Q: What does r2SCAN give for YPdAl5 (P4/mmm) (+1% uniaxial strain along [100])?
A: The atomic volume is 18 Å³/atom.

Task: estimate the PBEsol result for Mg6Ag2Ga (P-3m1).
Answer: atomic volume 19 Å³/atom

Task: estimate the r2SCAN result for tetragonal Al3NbPt2 (P4/mmm).
Answer: atomic volume 15 Å³/atom

Q: What does PET-OMat-S (machine-learned potential) give for FePt3Pd3 (Cm)?
A: The atomic volume is 15 Å³/atom.

Task: estimate the rVV10 result for monoclinic C7H4BrNSe (P21).
Answer: atomic volume 13 Å³/atom

Task: estimate the PBEsol result for monoclinic HfN4VZr2 (C2) (AFM, alternating (110) planes).
Answer: atomic volume 11 Å³/atom

In experiments on unstrained Ta2O5 (Pmmm), the volume is 12.73 Å³/atom (diffraction).
Q: What does r2SCAN give for B-Ta2O5 (C2/c) (-2% biaxial strain in the (100) plane)?
A: The atomic volume is 12 Å³/atom.

Q: What does r2SCAN+rVV10 give for monoclinic Co3Ge4Ni (C2/m)?
A: The atomic volume is 13 Å³/atom.

Task: estimate the r2SCAN result for rhombohedral Ir3Sc2Ti2 (R-3m) (uniaxially strained by +3% along [1-100]).
Answer: atomic volume 18 Å³/atom

Experiment gives SiC (P3m1) at ambient pressure a volume of 10.34 Å³/atom (diffraction).
Q: What does PBEsol give for 33R-SiC (R3m) (at 4 GPa)?
A: The atomic volume is 10 Å³/atom.

Task: estimate the LDA result for rhombohedral AlBa2Ir (R3m).
Answer: atomic volume 34 Å³/atom

Q: What does HSE06 give for tetragonal S4SnZr (P-4m2) (uniaxially strained by -2% along [001])?
A: The atomic volume is 23 Å³/atom.

Task: estimate the MACE-MPA-0 (machine-learned potential) result for orthorhombic BCo2Fe (Pnma) (ε_biax = +1% in the (100) plane).
Answer: atomic volume 10 Å³/atom

Task: estimate the rVV10 result for Nb4WSe10 (R3m) (+1.5% biaxial strain in the (0001) plane).
Answer: atomic volume 23 Å³/atom

Q: What does r2SCAN give for monoclinic ordered Rb0.4Na0.6Br (C2/m) (uniaxially strained by -0.5% along [001])?
A: The atomic volume is 32 Å³/atom.

Q: What does r2SCAN give for monoclinic C4HfNbTaW (Cm) (uniaxially strained by -0.5% along [001])?
A: The atomic volume is 11 Å³/atom.

Task: estimate the LAK result for MgSc2Se4 (I-4).
Answer: atomic volume 30 Å³/atom

Task: estimate the PBEsol result for YScCu2Te4 (P2/m).
Answer: atomic volume 26 Å³/atom

Task: estimate the LDA result for tetragonal CoIrLu2 (P4/mmm).
Answer: atomic volume 17 Å³/atom

When AlKO2 (Pbca) is measured, the volume is 14.35 Å³/atom (300 K, diffraction).
Task: estimate the PBEsol result for hexagonal AlKO2 (P63/mmc).
Answer: atomic volume 11 Å³/atom

Task: estimate the r2SCAN+SOC result for CaPb3Ge2O8 (C2).
Answer: atomic volume 15 Å³/atom

Measurements on Na3SbSe4 (I-43m) at ambient pressure find a volume of 26.38 Å³/atom (diffraction).
Q: What does CHGNet 0.3.0 (machine-learned potential) give for cubic Na3SbSe4 (I-43m) (at 3 GPa)?
A: The atomic volume is 23 Å³/atom.

Q: What does PET-MAD-S 1.6 (machine-learned potential) give for tetragonal Cu3Hg4 (I4/mmm)?
A: The atomic volume is 18 Å³/atom.

Task: estimate the PBEsol result for orthorhombic IrTe3Y4 (Cmmm).
Answer: atomic volume 27 Å³/atom